Crystal & Symmetry & System & Theory & Remark & Result & experiment \\
\hline
HfSSe & - & I$_\text{S}$ in a sheet, 25% I & GGA-PBEsol & doubtful & electron work function 4.56 eV & - \\
GaInSeTe & R3m, rhombohedral & 2D sheet, 1 layer & r²SCAN+D3(BJ) & doubtful & VBM depth below vacuum 6.10 eV & - \\
ScGaO3 & R32 & - & r2SCAN meta-GGA & - & modulus of rigidity (Hill average) 90.09 GPa; Hill-averaged Young's modulus 236.3 GPa; second-order elastic constant C$_{11}$ 356.8 GPa; second-order elastic constant C$_{12}$ 166.5 GPa; second-order elastic constant C$_{13}$ 134.4 GPa; second-order elastic constant C$_{33}$ 307.5 GPa & - \\
Au$_{3}$Ga$_{2}$Ba & P$\bar{3}$m1, trigonal & - & r2SCAN meta-GGA & - & computed electronic band gap 0.00 eV & - \\
B1 AlN & - & Sr$_\text{Al}$, 1 in 27 & GGA-PBEsol & - & lattice parameter along the a axis 4.100 Å; average distance from the dopant site to its 6 nearest neighbors 2.257 Å; ΔV/V (per-atom volumes) 4.151 % & - \\
SrAl2Si2 & P-3m1 & (10-11) surface, 6.5 Å film & PW91 & doubtful: it includes the strain energy of another functional's geometry & surface energy γ 0.65 J/m^2 & - \\
ZnHgCd$_{2}$S$_{2}$Se$_{2}$ & Aem2, orthorhombic & - & GGA-PBEsol & - & hole effective mass (harmonic mean over directions) 0.127 m₀; excess enthalpy over a mechanical mixture of Pmm2 Cd$_{3}$ZnS$_{2}$Se$_{2}$ and Pmm2 Hg$_{3}$ZnS$_{2}$Se$_{2}$ 1.253 meV per atom & - \\
ZnCdSe$_{2}$ (11$\bar{2}$0) surface & P3m1, trigonal & 4.2 Å film & PBE+D3(BJ) & - & electron affinity (EA) 3.63 eV & - \\
rutile-type SiO$_{2}$ (1 0 0) surface & - & 4.2 Å film & PET-MAD-S 1.6 (machine-learned potential) & - & surface energy γ 1.23 J/m^2 & SiO2 (phase not stated): mean surface energy = 0.287 J/m² \\
SiC & P6$_{3}$/mmc, hexagonal & - & non-SCC DFTB (tight binding) & - & volume per atom 11.5 Å3/atom & SiC (R3m): volume = 10.35 Å³/atom (diffraction) \\
NiMo (1 0 1) surface & P4/mmm, tetragonal & 6.4 Å film & vdW-DF-cx & - & electron work function 4.83 eV & - \\
MgSiO$_{3}$ (11$\bar{2}$0) surface & R3c, rhombohedral & 7.3 Å film & GGA-PBEsol & - & VBM depth below vacuum 6.90 eV & - \\
ZnMgO$_{2}$ & R$\bar{3}$m, rhombohedral & Au$_\text{Zn}$, under -1.5% of biaxial strain in the (0001) plane ({111} on the underlying cubic axes), 6.25% Au & HSE06 hybrid DFT & doubtful & computed largest energy gap near the Fermi level 1.874 eV & Mg0.5Zn0.5O (alloy): band gap = 4.5 eV (film) \\
FeCoSi2 & P21 & - & GGA-PBE & - & volume per atom 11.0 Å3/atom & - \\
Ti$_{4}$Si$_{3}$Ge & P2/m, monoclinic & V$_\text{Si}$[0] (site 2 of 3), 32-atom cell, from the pure elements & PET-OMAD-S (machine-learned potential) & - & formation energy 1.71 eV & - \\
Na2BiSbSe4 & Imma & - & revPBE+D3(BJ) & - & computed electronic band gap 1.04 eV & - \\
NbTiO$_{4}$ & - & film, in (100) orientation,, about 10 Å thick ({110} on the underlying tetragonal axes), with Se for the outermost O & revPBE+U & - & magnetic moment 0.12 μB/atom & - \\
chalcopyrite CuInSe2 & I-42d & (110) surface, 4.1 Å film & HSEsol & - & computed smallest direct gap 2.124 eV & bulk CuInSe2 (chalcopyrite, I-42d): band gap = 1.04 eV \\
PbS & - & film, in (001) orientation,, about 12 Å thick & rev-vdW-DF2 & - & VBM depth below vacuum 4.33 eV & - \\
3C-Ag (1 1 1) surface & - & 4.8 Å film & DFT-LDA & - & electron work function 4.96 eV & work function = 4.5 eV (single crystal, (111) face, 298 K, UPS secondary electron cutoff) \\
ScNbN2Br2 & Pmm2 & - & DFT-LDA & doubtful & electron band mass 0.27 m₀ & - \\
GaInS$_{3}$ (11$\bar{2}$0) surface & R3c, rhombohedral & 12.7 Å film & GGA-PBEsol & - & surface energy γ 0.26 J/m^2 & - \\
SnSiO$_{4}$ & P321, trigonal & - & SevenNet-l3i5 (machine-learned potential) & - & ω$_{max}$(Γ) of the simulation cell 1139 cm⁻¹ & - \\
ZnCdPt$_{2}$ & - & film, in (110) orientation,, about 8 Å thick, with Ag for the outermost Cd & GGA-PBEsol & - & computed electronic band gap 0.00 eV & - \\